Simulation summary

Crystal, Space group, System, Functional, Remark, Result, expt.
AuSi4, Ccce, at 10 GPa, DFT (PBE), -, electronic DOS g(E_F) 0.384 states/eV per atom, -
ordered Mg0.5Zn0.5O, "P3m1, trigonal", -, PET-OMat-S+D3(BJ) (machine-learned potential), -, frequency of the lowest Γ-point optical mode (negative values denote imaginary frequencies) 129.6 cm⁻¹, -
AsBC2, "Pmm2, orthorhombic", "(100) biaxial strain, ε = -1%", PET-MAD-S 1.6 (machine-learned potential), -, frequency of the lowest Γ-point optical mode (negative values denote imaginary frequencies) 362.5 cm⁻¹, -
Pb3Zr, "I4/mmm, tetragonal", -, DFT (PBE), -, V/N 27.3 Å³ per atom, -
Ba2O6TiZr, "P4/mmm, tetragonal", "(001) biaxial strain, ε = -1%", DFT (PBE), doubtful, reciprocal of the direction-averaged inverse hole effective mass 1.290 m₀, -
HfO6PbTi2, "P4/mmm, tetragonal", -, DFT (PBE), doubtful, density of electronic states g(E) within roughly 0.2 eV on either side of the Fermi level 0.364 states/eV per atom, -
BiLi2NbO6, "R3, rhombohedral", -, SevenNet-0 (machine-learned potential), -, formation energy per atom -1.83 eV atom⁻¹, -
Al6As3PSb2, "P3m1, trigonal", "(10-10) biaxial strain, ε = +0.8%", DFT (PBE), doubtful: the gap is so narrow that the bands may be inverted, conduction-band effective mass 0.13 m₀, -
half-Heusler NiSnZr, "F-43m, cubic", "(001) biaxial strain, ε = -2%", DFT (LDA), -, V/N 17.6 Å³ per atom, unstrained NiSnZr (F-43m): volume = 18.91 Å³/atom (diffraction)
Cd3Pb2SiCl18, -, "sheet, on the lattice of Zn3Pb2SiCl18", PBEsol+D3(BJ), -, valence band maximum below the vacuum level 7.40 eV, -
wurtzite GaAs, P63mc, +2.4% uniaxial strain along [0001], AM05, -, V/N 23.6 Å³ per atom, unstrained GaAs (F-43m): volume = 22.59 Å³/atom (diffraction)
SnS, -, "sheet, +0.8% uniaxial strain along a shortest lattice vector", DFT (LDA), -, conduction band minimum below the vacuum level 3.42 eV, -
MnRu2Al, I4/mmm, -3% biaxial strain in the (001) plane, r²SCAN+rVV10, -, magnetic moment 0.00 μB per atom, -
ordered In0.5Al0.5P, "Cm, monoclinic", -, PET-MAD-S 1.6 (machine-learned potential), -, V/N 23.0 Å³ per atom, -
Al, "Im-3m, cubic", -, DFT (PBE), -, V/N 16.9 Å³ per atom, Al (Fm-3m): volume = 16.41 Å³/atom (diffraction)
BC2N, "Pmm2, orthorhombic", "(100) biaxial strain, ε = -2.25%", SevenNet-0+D3(BJ) (machine-learned potential), -, frequency of the lowest Γ-point optical mode (negative values denote imaginary frequencies) 655.1 cm⁻¹, -
C6Cd, "P6/mmm, hexagonal", -, DFT (PBE), "doubtful: the k-mesh, or the interpolation on it, may be too coarse", shortest C–neighbor distance in the first coordination shell 1.422 Å; maximum distance from C to its first-shell neighbors 1.428 Å, -
rock-salt NSc, "Fm-3m, cubic", -1.2% [110] uniaxial strain, AM05, -, computed band gap 0.00 eV, unstrained NSc (Fm-3m): band gap = 0.9 eV
CdNaSb, "Pnma, orthorhombic", "(100)-plane biaxial strain: +2.4%, cell clamped out of plane", DFT (r2SCAN), -, computed E_g (direct) 0.261 eV, -
ordered Zr0.5Ti0.5Si, "P2_1/m, monoclinic", -, DFT (PBE), -, V/N 16.5 Å³ per atom, -
AuLi7O4, R-3m, at 8 GPa, PBE0@PBE, -, computed band gap 4.92 eV, -
orthorhombic Ba2O4Si, "Pnma, orthorhombic", at a pressure of 8 GPa, DFT (PBEsol), -, maximum distance from Ba to its first-shell neighbors 2.782 Å; change in cell volume -7.916 %, -
BiSe, P21/c, -, MACE-MPA-0 (machine-learned potential), doubtful: it includes the strain energy of another functional's geometry, total-energy difference E − E_P-3m1 125.8 meV/atom, -
rutile O2Sn, "P4_2/mnm, tetragonal", -1.5% [001] uniaxial strain, DFT (PBEsol), -, a 4.800 Å; c lattice constant 3.168 Å; theoretical density 6.857 g/cm3; mean nearest-neighbour distance 2.061 Å; shortest O–neighbor distance in the first coordination shell 2.061 Å; maximum distance from O to its first-shell neighbors 2.075 Å, "unstrained O2Sn (cassiterite, P42/mnm): a = 4.73, c = 3.18 Å; unstrained O2Sn (tetragonal, P42/mnm): density = 6950 kg/m³, or 6.95 g/cm³ (293 K)"